PET-MAD-S 1.6 (machine-learned potential) predicts that NiAs-type aluminum arsenide in P6_3/mmc has a lowest zone-centre optic mode frequency (negative when imaginary) of 156.6 cm⁻¹. hybrid DFT (HSE06) predicts that YAg2In in Fm-3m has a volume per atom of 21.2 Å³ per atom. In the lab, it shows a volume of 20.66 Å³/atom (diffraction). DFT (PBEsol) predicts that K2CdSiS4 in C2 (remark: doubtful: it relaxed to a cell whose proportions differ from the given one's by over 8%) has a ΔEf of -1.00 eV atom⁻¹. DFT (PBEsol) predicts that AlCu2Ag in P4/mmm has a lowest zone-centre optic mode frequency (negative when imaginary) of 90.48 cm⁻¹. DFT (PBEsol) predicts that Ni5Ir in Cmmm (remark: without LO-TO splitting) has an ω_max(Γ) of 281 cm⁻¹. PET-OMAD-S (machine-learned potential) predicts that PMCA copper zinc tin sulfide has a lowest zone-centre optic mode frequency (negative when imaginary) of 66.78 cm⁻¹. hybrid DFT (HSE06) predicts that ScHf2Ir3 in P4/mmm has a density of electronic states g(E) within roughly 0.2 eV on either side of the Fermi level of 0.393 states/eV per atom, an isotropic shear modulus μ (Hill approximation) of 93.33 GPa, an E_VRH of 241.7 GPa, an elastic stiffness constant C11 of 349.2 GPa, an elastic stiffness constant C12 of 96.20 GPa and an elastic stiffness constant C13 of 140.0 GPa. DFT (PBEsol) gives LaLiTe2 in P-3m1 a compression modulus of 30 GPa. DFT (r2SCAN) gives Zr2CO in R-3m a phonon-limited basal-plane resistivity at 300 K of 12.98 μΩ-cm, a c-axis resistivity due to electron-phonon scattering at 300 K of 43.86 μΩ-cm, a total EPC strength λ of 0.474 and an electronic MFP λe (T = 300 K) of 7.561 nm. MACE-MPA-0 (machine-learned potential) predicts that AgNaS in P4/nmm (remark: without LO-TO splitting) has an ω_max(Γ) of 242 cm⁻¹. M05-2X predicts that YCd2SbO6 in R3 has a calculated band-gap energy of 6.94 eV. r²SCAN+D3(BJ) predicts that ScHBrI in P6_3mc has a volume per atom of 21.5 Å³ per atom. PET-MAD-S 1.6 (machine-learned potential) predicts that ordered InP0.25As0.25Sb0.5 in Amm2 has a compression modulus of 51 GPa. DFT (r2SCAN) predicts that bct Si in I4/mmm (at 6 GPa) has a calculated band-gap energy of 0.18 eV. As measured, Si (diamond cubic, Fd-3m) at ambient pressure has a band gap of 1.12 eV (300 K, absorptance spectroscopy with Tauc analysis). DFT (r2SCAN) predicts that Ta5Mo in P-1 has a volume per atom of 17.6 Å³ per atom. hybrid DFT (HSE06) predicts that CdRb2F2Br2 in I4/mmm has a ΔEf of -2.11 eV atom⁻¹. DFT (LDA) predicts that LiNbO2 in P63/mmc (remark: doubtful: it includes the strain energy of another functional's geometry) has a ΔEf of -2.77 eV atom⁻¹. DFT (PBEsol) predicts that ordered Cs1.5Na0.5Mo0.5W0.5O4 in P3m1 ((0001) biaxial strain, ε = +0.5%) has a lowest zone-centre optic mode frequency (negative when imaginary) of 25.16 cm⁻¹, a mean electronic dielectric constant ε∞ of 2.884, a n∞ (orientational average) of 1.698 and a refractive index difference ne − no of 0.041. PET-OMAD-S (machine-learned potential) gives PbZnAg2S2Te2 in Fmm2 a compression modulus of 44 GPa. MACE-MPA-0 (machine-learned potential) gives ordered Al0.8Ga0.2 in I4/m (in the unit cell of Al4Si) (remark: without LO-TO splitting) an ω_max(Γ) of 270 cm⁻¹. HSE12s gives Ca3Fe2PbO9 in P-3m1 (on the lattice of Ba3Fe2PbO9) a total magnetic moment per atom of 0.53 μB/atom. DFT (r2SCAN) gives CuZn in P-6m2 a volume per atom of 12.5 Å³ per atom. Experiment gives CuZn (Pm-3m) a volume of 12.77 Å³/atom (diffraction). DFT (r2SCAN) gives Zr4N3 in R-3m a calculated band-gap energy of 0.00 eV. SG4 gives Mg2SiGeP4 in I-4 a Debye temperature from elastic constants of 397.0 K. vdW-DF3-opt1 predicts that MgZn2S3 in I-4m2 (at 2 GPa) has a volume per atom of 19.8 Å³ per atom. HSE06+D3(BJ) predicts that TiReSSe3 in P3m1 has a calculated band-gap energy of 0.00 eV. AM05 gives Ni5Mn in Cmmm (remark: doubtful: it includes the strain energy of another functional's geometry) a ΔEf of -0.03 eV atom⁻¹. AM05 predicts that AlLaF6 in Fm-3m has a ΔEf of -3.79 eV atom⁻¹. DFT (PBEsol) predicts that nickel trifluoride (NiF3) in Pm-3m (in the unit cell of TiF3) has a Fermi-surface average of vF of 1.674 10⁵ m/s and a spin polarisation near the Fermi level of -76.92 %. sX-LDA predicts that SnCdCuAgSe2S2 in P1 has a calculated band-gap energy of 0.84 eV. DFT (PBEsol) predicts that MoSrF6 in I4/m (+2% strain applied along the [110] axis) (remark: without LO-TO splitting) has an ω_max(Γ) of 624 cm⁻¹. DFT (PBEsol) predicts that Rb2InBiBr6 in R3 has an elastic stiffness constant C33 of 14.60 GPa, an elastic stiffness constant C44 of 8.27 GPa, an ω_max(Γ) of the simulation cell of 145.5 cm⁻¹, a VRH Poisson's ratio of 0.358, a polycrystalline P-wave velocity of 2.270 km s⁻¹ and a polycrystalline transverse sound velocity of 1.068 km s⁻¹.